DFT results

At the DFT-PBE level, CrNiAs [Pnma] shows a magnetic moment per atom of 1.00 μ_B/atom. Experimentally, CrNiAs (P-62m) has a net moment of 0.37 μB/atom (at 4.2 K, from magnetisation, by an Arrott plot, on a polycrystal).
At the DFT (r2SCAN) level, Cs2CuScCl6 [Fm-3m] shows an electronic part of the relative permittivity at the r²SCAN level of 3.76.
At the DFT-PBE level, Ba₃V₂S₈ [R3̄m] (non-spin-polarized) shows a mean atomic volume of 26.6 A^3/atom.
According to DFT-PBE, Li₄AgI₅ [Cc] has a mean atomic volume of 34.0 A^3/atom.
According to DFT-PBE, SrHgTi₂O₆ [Immm] has a magnetic moment per atom of 0.00 μ_B/atom.
According to DFT (r2SCAN), PmLuO3 [Cm] has a density of 8.62 g/cc and an E_hull (compound itself excluded from the hull) of 30 meV atom⁻¹.
At the DFT (r2SCAN) level, CrVSiN4 [Imma] shows a modulus of elasticity in shear of 167 GPa and an elastic modulus of 420 GPa.
At the hybrid DFT (HSE06) level, In₄Sn₃O₁₂ [P1̄] shows a computed band gap E_g of 2.84 eV. Experiment gives In4Sn3O12 (R-3) an optical gap of 3.5 eV (rough estimate from transmission spectrum, degenerate n-type sputtered film, optical transmission).
At the r²SCAN+rVV10 level, Tl₃PS₄ [P1̄] (non-spin-polarized) shows a density of 6.23 g/cc and a cohesive energy per atom of 3.36 eV/atom. When Tl3PS4 (K3PS4 type, Pnma) is measured, the density is 6.04 g/cm³ (X-ray density, X-ray diffraction).
According to r²SCAN+U, LiCrGeO₄ [P4₁22] has a density of 4.69 g/cc and an E_hull (compound itself excluded from the hull) of -40 meV atom⁻¹. Measurements on LiCrGeO4 (spinel, Fd-3m) find a density of 4.72 g/cm³ (X-ray density).
According to r²SCAN+rVV10, Cs2LaBiS4 [R-3m] has a magnetic moment per atom of 0.00 μ_B/atom.
At the DFT (r2SCAN) level, KSn [C2/c] shows a density of 3.29 g/cc, an E_hull (compound itself excluded from the hull) of -148 meV atom⁻¹ and a cohesive energy per atom of 2.43 eV/atom.
According to DFT-PBE, ScSi [Pm-3m] has an E_form of -0.41 eV/atom.
At the DFT (r2SCAN) level, CoMnSe₂ [I4̄2d] shows a largest atomic magnetic moment of 4.20 μB, a magnetisation μ_0M of 0.25 T and a FM stabilisation energy against the most favourable competing order of -197 meV per magnetic atom.
According to DFT (r2SCAN), SmOs2Si2 [I4/mmm] has a density of 11.42 g/cc, an E_hull (compound itself excluded from the hull) of -111 meV atom⁻¹ and a D(E_F) of 0.50 per eV per atom.
According to derived from r²SCAN and from AFQMC on cohesion (with the RPA's size correction), LiBeBO₃ [Cc] has an E_coh/V (AFQMC) of 0.845 eV/Å³.